Calculated properties

Crystal; Space group; Case; Functional; Remark; Result; measured
Sr₄Zn₂Ta₂O₁₁(111) slab; Cm; -; r2SCAN; perhaps lowered by a distortion; surface energy γ 0.78 J m-2; -
ZrTaWC₃; C2/m; -; r2SCAN; -; "density 11.99 g/cm^3; energy above the convex hull of competing phases 123 meV per atom; cohesive energy (E_coh) 7.94 eV atom⁻¹; electronic DOS g(EF) 0.26 per eV per atom"; -
BaLuGaO₂Se₂; P2₁/c; -; r2SCAN+rVV10; -; volume 22.2 Å³ per atom; -
La₅Al₃Ti₃O₁₈(010) slab; C2/m; -; r2SCAN; -; surface energy γ 1.46 J m-2; -
(H₃O)₂(N₂O₅)(NO₃)₂; C2; -; r2SCAN+rVV10; -; "shear modulus 5 GPa; modulus of elasticity 13 GPa"; -
Cu7GaAl6O14; R-3; -; r2SCAN; -; calculated band gap Eg 2.12 eV; -
CaMgAlPN₄; I4̄; -; r2SCAN; -; volume 11.2 Å³ per atom; -
La₄Pd₂ThTe₈; I4̄; -; r2SCAN+rVV10; -; "shear modulus 25 GPa; modulus of elasticity 66 GPa"; -
Mg₃Al₁₄O₂₄; Cm; -; GW (G₀W₀@r2SCAN); -; calculated band gap Eg 8.00 eV; -
YPd₅Hg₂(116) slab; I4/mmm; -; LDA; -; surface energy γ 1.42 J m-2; -
Lu₂Te₃ (lutetium sesquitelluride); R3̄m; -; r2SCANh; -; calculated band gap Eg 1.88 eV; -
PrMgPt; P6̄2m; -; r2SCAN; -; "density 8.68 g/cm^3; energy above the convex hull of competing phases -45 meV per atom; electronic DOS g(EF) 0.79 per eV per atom"; -
Ag₂CdSiTeS₃; Cm; -; r2SCAN; -; volume 24.2 Å³ per atom; -
BaTaF₆; R3̄; -; r2SCAN; -; bulk modulus K 36 GPa; -
Nb₂Mo₄C₅(131) slab; C2/m; -; r2SCAN; -; surface energy γ 1.56 J m-2; -
Hg3CdIn2O4(BO3)2; Pbam; -; r2SCAN; -; "shear modulus 35 GPa; modulus of elasticity 95 GPa"; -
Hf3CBi; Cmcm; -; r2SCAN; -; "shear modulus 54 GPa; modulus of elasticity 142 GPa"; -
Cr₅Se₈; C2/m; -; r2SCAN; -; formation energy -0.76 eV atom⁻¹; -
Ga₂Si₂O₇; P2₁/c; -; HSE06; -; calculated band gap Eg 5.83 eV; -
Y4GaN3; P63/mmc; (21-30) surface; r2SCAN; -; workfunction 2.40 eV; -
Ta₂Co₂GaSb; Pmc2₁; -; HSE06; -; calculated band gap Eg 0.00 eV; -
Cs₃Sc₇Zr₃S₁₅; Cm; -; r2SCAN; -; volume 24.4 Å³ per atom; -
AgSbO₃ (silver metaantimonate); Pnn2; -; r2SCAN; -; volume 13.7 Å³ per atom; AgSbO3 (Fd-3m): volume 13.44 Å³/atom (298 K, diffraction)
NiAs-type magnesium selenide; -; -; r2SCAN; -; calculated band gap Eg 3.10 eV; MgSe (zinc blende, F-43m): band gap 4.05 eV (300 K)
BaSc24S25; I4/m; -; r2SCAN; -; "shear modulus 56 GPa; modulus of elasticity 141 GPa"; -
Pd2GaSn3; R-3m; (10-14) surface; r2SCAN; -; surface energy γ 0.59 J m-2; -
Sn₁₁Ge₁₂TeO₄₈; Cmmm; -; B3LYP; -; calculated band gap Eg 1.90 eV; -
Nb10O23; C2/m; -; r2SCAN; -; formation energy -2.84 eV atom⁻¹; -
Mn₄₀Fe₁₅B; P1; -; r2SCAN; -; "largest site-resolved magnetic moment 3.69 μB; spontaneous magnetization 0.04 T; absolute spin polarisation at the Fermi level 7 %; magnetic energy difference ΔE = E_other − EFM (lowest-energy other order) -106 meV per magnetic atom"; -
ZnV₂O₆ (zinc metavanadate); Pbcn; (100) face, slab: large; the study of adsorption in HSE06 (starting from r2SCAN's structures); -; E_ads of OH (HSE06) 1.45 eV; -
HfNi₄Cd; F4̄3m; -; r2SCAN; -; "shear modulus 84 GPa; modulus of elasticity 219 GPa"; -
Ba₂PtSe; P6₃/mmc; -; HSE06; -; "calculated smallest direct gap 1.47 eV; calculated SOC-corrected band gap 1.37 eV"; -